First-principles data

monoclinic Al4 As3 Ga2 N3 in Cm, no. 8, under uniaxial strain of -2% in the [010] direction by DFT-PBEsol -> electronic DOS in a window of about ±0.4 eV centered on the Fermi energy 0.138 states/eV per atom, strain energy 2.487 meV/atom, tension-positive uniaxial stress -2.307 GPa
tetragonal Al6 Co1 Pt1 Ru4 in P4/mmm, no. 123, biaxial ε∥ = -0.5%, (001) plane by AM05 -> calculated VBM–CBM gap 0.00 eV
brownmillerite barium indate, biaxial ε∥ = -1%, (001) plane by DFT-PBEsol -> atomic volume 16.7 Å³/atom; vs experiment: unstrained Ba2In2O5 (Ima2): volume = 16.97 Å³/atom (diffraction)
tetragonal Li3 Nb1 O8 in I4̄2m, no. 121 by DFT-r2SCAN -> elastic stiffness c33 80.79 GPa, elastic stiffness c44 17.36 GPa, Poisson's ratio (Voigt–Reuss–Hill average) 0.270, polycrystalline P-wave velocity 5.529 km/s, polycrystalline transverse sound velocity 3.104 km/s, Debye temperature from elastic wave velocities 469.3 K
Hf2MoWO10 in Pm, +1% biaxial strain in the (001) plane by DFT-r2SCAN -> atomic volume 13.0 Å³/atom
monoclinic S6 Ti1 V1 Zr1 in Cm, no. 8 by r²SCAN+D3(BJ) -> density ρ 3.547 g/cc, mean NN distance 2.388 Å, a 12.90 Å, unit cell dimension b 3.504 Å, lattice parameter c 8.251 Å, β angle of the conventional unit cell 106.3 deg
orthorhombic Ag2 Ge1 Ni1 Se4 in Pmn2₁, no. 31 by HISS (remark: doubtful: it relaxed to a cell whose proportions differ from the given one's by over 8%) -> calculated VBM–CBM gap 0.54 eV
rhombohedral cupric oxide in R3m, no. 160 by LAK -> electronic DOS in a window of about ±0.2 eV centered on the Fermi energy 1.142 states/eV per atom
hexagonal Al1 Ga1 Ir2 Zr2 in P6̄m2, no. 187 by HSE03 -> calculated VBM–CBM gap 0.00 eV
monoclinic Cd3 S2 Te1 in Cm, no. 8, ordered Imm2 structure by DFT-r2SCAN -> atomic volume 28.4 Å³/atom
Lu2TaNbO8 in P2 by SevenNet-0 (machine-learned potential) (remark: doubtful: it relaxed to a cell whose proportions differ from the given one's by over 8%) -> GH 50.61 GPa, polycrystalline Young's modulus (Hill) 132.5 GPa, Poisson's ratio (Voigt–Reuss–Hill average) 0.309, polycrystalline P-wave velocity 4.716 km/s, polycrystalline transverse sound velocity 2.479 km/s, Debye temperature from elastic wave velocities 354.4 K
rhombohedral F1 Ge1 Sr1 in R3̄m, no. 166, applied [11̄00]–[112̄0] shear of +6.75% by PBEsol+D3 -> conduction-band effective mass 0.07 mₑ
tetragonal Mg2 N4 Si1 Sn1 in I4̄, no. 82, +2% [001] uniaxial strain, lateral dimensions fixed by DFT-PBEsol -> strain energy 2.662 meV/atom, tension-positive uniaxial stress 3.687 GPa
MoInO4 in P-3m1 by vdW-DF (remark: doubtful) -> conduction-band effective mass 3.04 mₑ
anti-Ruddlesden–Popper Ca₄Bi₂O, under uniaxial strain of +1.5% in the [100] direction by DFT-r2SCAN -> calculated lowest direct band-gap energy E_dir 1.426 eV
trigonal Hg1 S2 Se1 Zn2 in P3m1, no. 156 by MACE-MPA-0 (machine-learned potential) -> elastic stiffness c44 17.26 GPa, Poisson's ratio (Voigt–Reuss–Hill average) 0.332, polycrystalline P-wave velocity 3.811 km/s, polycrystalline transverse sound velocity 1.913 km/s, Debye temperature from elastic wave velocities 223.4 K
tetragonal Ir2 Mg1 Sn2 in P4/nmm, no. 129 by r²SCAN+SOC (remark: doubtful: it includes the strain energy of another functional's geometry) -> ΔHf -0.16 eV atom⁻¹
orthorhombic Ag1 Mo1 Ru5 W1 in Amm2, no. 38, biaxial ε∥ = +1.6%, (001) plane by DFT-r2SCAN (remark: doubtful: the average over energy may be far from the value at the Fermi level itself, and can even change the other way) -> electronic DOS in a window of about ±0.2 eV centered on the Fermi energy 0.747 states/eV per atom
Hf₂AlC MAX phase in P6₃/mmc, no. 194 by DFT-PBEsol -> softest optical mode frequency at q = 0 (negative if unstable) 53.12 cm-1
orthorhombic Cu1 Ni1 Ru1 in Imm2, no. 44, at p = 7.5 GPa by DFT (LDA) -> electronic DOS in a window of about ±0.2 eV centered on the Fermi energy 1.375 states/eV per atom, mean magnitude of the group velocity on the Fermi surface 2.198 10⁵ m/s
B1 indium arsenide, at p = 1 GPa by LAK -> atomic volume 23.9 Å³/atom; vs experiment: InAs (F-43m) at ambient pressure: volume = 27.79 Å³/atom (diffraction)
palmierite-type strontium orthovanadate, under uniaxial strain of -0.75% in the [11̄00] direction by DFT-r2SCAN (remark: doubtful) -> conduction-band effective mass 2.20 mₑ
orthorhombic Cd1 Cu2 Ge1 Se2 Te2 in Fmm2, no. 42, under uniaxial strain of -0.8% in the [100] direction by DFT-PBEsol -> calculated VBM–CBM gap 0.00 eV
rhombohedral Ba1 C2 Co1 O6 in R3̄m, no. 166, AFM stacking of FM (101̄0) layers by PBEsol+SOC -> maximum local spin moment 2.572 μB, max. abs. orbital moment on a single atom 0.148 μB